Simulation summary

According to DFT-PBEsol, Cd2PbS3 (space group #1) (remark: doubtful: the cells may differ in a second way, such as a distortion that only some of them made, so their differences needn't come from the stated change) has an average volume per atom of 24.4 A^3/atom. When Cu (Fm-3m) is measured, the volume is 11.60 Å³/atom (diffraction). According to PET-MAD-S 1.6 (machine-learned potential), copper has an average volume per atom of 11.5 A^3/atom. Experimentally, BaMnO3 (P63cm) has a volume of 13.46 Å³/atom (diffraction). At the DFT-PBEsol level, low-temperature 2H-barium manganese trioxide shows an average volume per atom of 13.7 A^3/atom. At the MACE-MPA-0 (machine-learned potential) level, CaZn2 (space group #191) shows an average volume per atom of 22.1 A^3/atom.